Computed values

According to Boltzmann equation in r2SCAN, ordered MgSe₀.₂S₀.₈ [R3̄m] (temperature: 300) has a mean lattice thermal conductivity at 300 K by the Boltzmann equation in r2SCAN of 6.14 W/(m K), a lattice thermal conductivity in its worst direction at 300 K by the Boltzmann equation in r2SCAN of 4.88 W/(m K), a ratio of the best direction's lattice thermal conductivity to the worst's at 300 K by the Boltzmann equation in r2SCAN of 1.39, a mean width of the phonons, as a share of their frequency, at 300 K by the Boltzmann equation in r2SCAN of 1.66 % and a share of the lattice thermal conductivity that is tunnelling between modes at 300 K by the Boltzmann equation in r2SCAN of 8.24 %.

Experiment gives GeHfS (P4/nmm) a density of 9.09 g/cm³ (tetragonal, X-ray density). According to r2SCAN, GeHfS [P4/nmm] has a density of 9.02 g/cm³, an energy above competing phases of -42 meV/atom, a cohesive energy of 5.58 eV/atom and a states at Fermi level of 0.13 per eV per atom.

At the isotropic Eliashberg theory in PBEsol level, As₄Ni₄Sc₃ [Immm] shows a superconducting temperature by isotropic Eliashberg theory of 0.0 K.

At the r2SCAN level, the (0001) face of Bi₆O₁₂V [R3̄] (remark: perhaps lowered by a distortion) shows a surface energy of 0.2 J/m².

According to linear response in r2SCAN, AsPd₂Se [P2₁/c] has an electron-phonon coupling λ of 0.76.

According to G0W0@r2SCAN, rock-salt CTi has a lifetime of electrons at 2 eV by G0W0 of 19.5 fs, an inelastic mean free path of electrons at 2 eV by G0W0 of 10.9 nm, an inelastic mean free path of electrons at 5 eV by G0W0 of 2.2 nm, a lifetime of holes at 2 eV by G0W0 of 16.9 fs and an inelastic mean free path of holes at 2 eV by G0W0 of 9.9 nm.

According to r2SCAN+rVV10, the (4 0 1) face of HP₂ [C2/m] has a surface energy of 0.2 J/m².

At the a photodiode's simulation (drift-diffusion, with HSE06's gap and AMSET on r2SCAN's bands) level, Sr3SbN [P63/mmc] (wavelength: 980, thickness: 1500, diameter: 30, bias: 3, gap: HSE06, bands: semilocal) (remark: for evenly absorbed light, since the calculation absorbs none) shows a photodiode bandwidth of 4.04 GHz and a saturation current density of 1335.7 A/cm².

According to phonons at Γ and the response to a field (r2SCAN+rVV10), CdCuGaS₃ [Cc] (temperature: 600, bands: hse06, carriers: holes, doping: 19) has a static permittivity, as AMSET was given it of 10.0 and a polar phonon's effective energy of 34 meV.

At the r2SCAN level, KTbTe₄ [P4/nbm] (remark: 4f moments left out) shows a net magnetic moment of 0.0 μB per atom.

At the r2SCAN+rVV10 level, CaAu6Bi2 [P3m1] shows a ratio of the second-greatest to the greatest of the three principal plasma energies of 1, a share of sunlight that a flat surface absorbs of 41 %, a transmittance of daylight through a film 10 nm thick of 16 %, a plasmonic quality −ε1/ε2 at 1550 nm of 0.00, a reflectance at 1550 nm of 62 % and a contrast of the reflectance between polarisations at 1550 nm of 0 points.

At the r2SCAN level, the (1 0 1̄) face of X2-Lu₂O₅Si shows an ionization potential of 7.1 eV.

As measured, Ba2InSbSe5 (Cmc21) has a volume of 29.56 Å³/atom (153 K, diffraction). At the HSE06 level, Ba₂InSbSe₅ [Cmc2₁] shows a volume of 30 Å³ per atom.

According to an independent-particle absorption spectrum (r2SCAN+rVV10, shifted to HSE06's gap), CaSn4Te5 [R-3m] has a computed height of the onset of absorption above the band gap of 0.20 eV, a birefringence at 589 nm of 1.254 and a refractive index at 589 nm of 6.12.

In the lab, CuFeO2 (R-3m) shows a band gap of 1.5 eV (p-type). According to PBEsol+DMFT at 600 K, paramagnetic, delafossite CuFeO2 [R-3m] (double counting: following, bands: pbesol, kelvin: 600) has a paramagnet's gap by DMFT of 2.7 eV, a paramagnet's largest lasting local moment along one axis by DMFT of 4.74 μB and a largest instantaneous local moment along one axis by DMFT of 4.76 μB.

According to r2SCAN, with independent particles, LiO₆Ti₃ [Cm] has a film's extinction coefficient k at 365 nm of 0.09 and a film's refractive index n at 365 nm of 2.77.